r2SCAN predicts that Ti4Ni15Pd [P4/mmm] has a N_3d(E_F) of Ti in states/(eV·Ti atom) of 0.22, a N_3d(E_F) of Ni in states/(eV·Ni atom) of 0.54 and a N_4d(E_F) of Pd in states/(eV·Pd atom) of 0.81.
r²SCAN shifted to the HSE06 gap predicts that Li4FeSbPo2O12 [P1] has a computed optical absorption onset relative to E_g of 0.19 eV, a direct absorption onset at α = 10 μm⁻¹ of 1.99 eV, a direct contribution to the absorption coefficient at 589 nm of 13 per μm and an ideal solar cell efficiency for a 0.5 μm thick absorber with direct absorption only of 22.0 %.
Experimentally, LuPO4 (I41/amd) has an optical gap of 8.6 eV (host exciton creation energy). HSE06 gives zircon-type LuPO4 [I41/amd] a computed E_g of 8.03 eV.
r2SCAN predicts that FrRb4F5 [C2/m] has an effective mass of electrons along the crystallographic b axis of 0.42 m_e and a m_e* perpendicular to that axis of 0.46 m_e.
r2SCAN predicts that the Y-Pd-Zn compound Y2PdZn16 [R3m] has a real relative permittivity (n² − k²) at 633 nm of -2.9 and a dielectric loss factor ε″ at 633 nm wavelength of 18.
r²SCAN+U predicts that strontium manganese niobium oxide (Sr2MnNbO6) [C2/c] has a number of electrons in occupied 3d states per Mn atom of 4.9, a normalized first moment of the occupied Mn 3d projected density of states about the VBM of -3.98 eV, a number of electrons in occupied 4d states per Nb atom of 2.6, a normalized first moment of the occupied Nb 4d projected density of states about the VBM of -4.89 eV, a number of electrons in occupied 2p states per O atom of 5.1 and a normalized first moment of the occupied O 2p projected density of states about the VBM of -3.38 eV.
r2SCAN gives the V-Ir-Pt compound V2Ir5Pt [Amm2] a number of electrons in occupied 3d states per V atom of 3.8, a centroid of the occupied V 3d PDOS (E_F = 0) of -2.66 eV, a number of electrons in occupied 5d states per Ir atom of 7.9, a centroid of the occupied Ir 5d PDOS (E_F = 0) of -3.90 eV, a number of electrons in occupied 5d states per Pt atom of 8.8 and a centroid of the occupied Pt 5d PDOS (E_F = 0) of -4.77 eV.
r²SCAN+rVV10 gives Zr3SeCl7 [P3m1] an energy above the convex hull of 3 meV per atom, a cohesive energy (E_coh) of 4.75 eV atom⁻¹ and a mass density of 3.56 g/cm³.